formula; symmetry; case; theory; result; experimental value
CoGaLiTa; F-43m, no. 216; Nb-for-Ta substitution (NbTa), sublattice concentration 1/8; r²SCAN; "lattice constant a 5.872 Å; mean distance from the doped site to its 8 nearest neighbours 2.541 Å; change in volume per atom 0.086 %"; -
Ir4Cu3O12; Im-3; neutral Cu-on-Ir antisite, 38-atom cell, from the pure elements; r²SCAN; defect formation energy 0.72 eV; -
NNa3; Pm-3m, no. 221; -; r²SCAN; lattice constant a 4.709 Å; a = 4.725 Å (293 K, diffraction)
Zr8Rh; I4/mmm; -; r2SCAN+SOC; density of states within about 0.4 eV of the Fermi level 1.363 states/eV per atom; -
MoSi8VW2; P4/mmm, no. 123; Sb-for-Si substitution (Sb(Si)) (next to 5 Si, 4 V and 1 W), sublattice concentration 1/32; HSE; density of states within about 0.4 eV of the Fermi level 0.167 states/eV per atom; -
Al5MgSc4(110) slab; P4/mmm, no. 123; 8.9 Å slab; HSE; work function 3.68 eV; -
AgAlS2; R-3m, no. 166; -; r2SCAN+D3(BJ); energy of formation -0.92 eV per atom; -
Cd2OS; Cm; (010) surface, 5.8 Å film; LDA; electron affinity 4.75 eV; -
MgMnPd6(100) slab; I4mm, no. 107; 9.7 Å slab; AM05; work function 4.52 eV; -
AgLaS2SrTe; Cmcm, no. 63; -; HSE; "lattice constant a 4.209 Å; lattice constant b 14.45 Å; lattice constant c 11.62 Å"; -
TiRhSi; Pnma; -; r2SCAN+SOC; energy of formation -1.03 eV per atom; -
BaCaPb; Pnma, no. 62; Sn-for-Pb substitution (SnPb), sublattice concentration 1/8; r²SCAN; "lattice constant a 8.938 Å; lattice constant b 5.357 Å; lattice constant c 9.720 Å; mean distance from the doped site to its 9 nearest neighbours 3.563 Å; change in volume per atom -0.248 %"; -
Au3SnSr2Zn4; P-4m2, no. 115; Ba-for-Sr substitution (BaSr), doped with 12.5% barium; r²SCAN; "lattice constant a 4.459 Å; lattice constant c 11.00 Å; mean distance from the doped site to its 16 nearest neighbours 3.500 Å; change in volume per atom 0.815 %"; -
Zr2MoB6; P6/mmm; (10-10) surface, 18.6 Å film; r²SCAN; work function 4.13 eV; -
InSn3; -; (0001)-oriented film, approx. thickness 11 Å, Al instead of the outermost In; HSE12s+SOC; work function 4.16 eV; -
ScTi3; -; (001)-oriented film, film thickness ca. 9 Å, {0001} surface in the underlying hexagonal setting; GGA-PBEsol; density of states within about 0.2 eV of the Fermi level 1.499 states/eV per atom; -